DFT results

According to PET-OMat-S (machine-learned potential), monoclinic In4SbAlAs5P (Cm, #8) (remark: without LO-TO splitting) has a top zone-centre optical mode of 326 cm-1. According to DFT (PBEsol), MgZnO2 (P-4m2) (+3.6% shear strain between [110] and [001]) (remark: without LO-TO splitting) has a top zone-centre optical mode of 603 cm-1. At the GFN1-xTB (tight binding) level, titanium(III) nitride (remark: without LO-TO splitting) shows a top zone-centre optical mode of 289 cm-1. At the PET-MAD-S 1.6 (machine-learned potential) level, rhombohedral Zr3Mo3Bi2 (R32, #155) (remark: without LO-TO splitting) shows a top zone-centre optical mode of 212 cm-1. At the DFT (PBEsol) level, hexagonal HfTaN2 (P-6m2, #187) (+1.5% uniaxial strain along [0001], other dimensions held) (remark: without LO-TO splitting) shows a top zone-centre optical mode of 639 cm-1. According to DFT (PBE), trigonal ZnBeSeTe (P3m1, #156) (remark: without LO-TO splitting) has a top zone-centre optical mode of 490 cm-1. At the DFT (PBE) level, rock-salt indium mononitride (Fm-3m, #225) (remark: without LO-TO splitting) shows a top zone-centre optical mode of 251 cm-1. When InN (F-43m) is measured, the highest zone-centre phonon is 457 cm⁻¹ (film, Raman scattering). According to DFT (PBEsol), delafossite copper(I) aluminate (R-3m, #166) (remark: without LO-TO splitting) has a top zone-centre optical mode of 753 cm-1. Experimentally, it has a highest zone-centre phonon of 767 cm⁻¹ (delafossite, powder, Raman spectroscopy). According to DFT (PBEsol), rock-salt ZrN (Fm-3m) (+2.25% uniaxial strain along [001], other dimensions held) (remark: without LO-TO splitting) has a top zone-centre optical mode of 498 cm-1. According to SevenNet-l3i5 (machine-learned potential), CdZnO2 (P3m1) (remark: without LO-TO splitting) has a top zone-centre optical mode of 524 cm-1. At the DFT (PBEsol) level, hexagonal barium monosulfide (P63/mmc, #194) (+1.6% uniaxial strain along [1-100]) (remark: without LO-TO splitting) shows a top zone-centre optical mode of 228 cm-1. When unstrained BaS (Fm-3m) is measured, the highest zone-centre phonon is 150 cm⁻¹ (infrared reflection TO mode). At the rigid-ion Morse (force field) level, MgSc2O4 (I4/mmm) (remark: without LO-TO splitting) shows a top zone-centre optical mode of 905 cm-1. At the DFT (PBEsol) level, wurtzite copper monochloride (remark: without LO-TO splitting) shows a top zone-centre optical mode of 274 cm-1. Experimentally, CuCl (F-43m) has a highest zone-centre phonon of 173 cm⁻¹ (single crystal, 80 K, Raman). At the SevenNet-0+D3(BJ) (machine-learned potential) level, stannite Cu2HgGeS4 (I-42m) (+2.25% biaxial strain in the (001) plane, other dimensions held) (remark: without LO-TO splitting) shows a top zone-centre optical mode of 329 cm-1. According to PET-OMAD-S (machine-learned potential), tetragonal aluminum orthotantalate (I41/amd, #141) (remark: without LO-TO splitting) has a top zone-centre optical mode of 951 cm-1. According to DFT (r2SCAN), CuGaAl (F-43m) (remark: without LO-TO splitting) has a top zone-centre optical mode of 267 cm-1. According to DFT (PBEsol), rock-salt LaSb (Fm-3m) (+1.5% biaxial strain in the (001) plane, other dimensions held) (remark: without LO-TO splitting) has a top zone-centre optical mode of 133 cm-1. At the SevenNet-l3i5 (machine-learned potential) level, orthorhombic BaAg2ZrTe4 (Cmm2, #35) (remark: without LO-TO splitting) shows a top zone-centre optical mode of 231 cm-1. At the DFT (r2SCAN) level, hexagonal Zn2InAlO5 (P63/mmc, #194) (+2% biaxial strain in the (0001) plane) (remark: without LO-TO splitting) shows a top zone-centre optical mode of 763 cm-1. At the MACE-MPA-0 (machine-learned potential) level, rhombohedral In3Au3GaSb (R3m, #160) (remark: without LO-TO splitting) shows a top zone-centre optical mode of 132 cm-1. At the DFT (PBEsol) level, orthorhombic RuIn2 (Fddd, #70) (remark: without LO-TO splitting) shows a top zone-centre optical mode of 226 cm-1. According to SevenNet-0 (machine-learned potential), monoclinic PtNiGeSi (Pm, #6) (remark: without LO-TO splitting) has a top zone-centre optical mode of 349 cm-1. At the DFT-LDA level, monoclinic InGa3N3As (Cm, #8) (remark: without LO-TO splitting) shows a top zone-centre optical mode of 608 cm-1. At the DFT-LDA level, L12 Pd3Au (Pm-3m) (remark: without LO-TO splitting) shows a top zone-centre optical mode of 221 cm-1.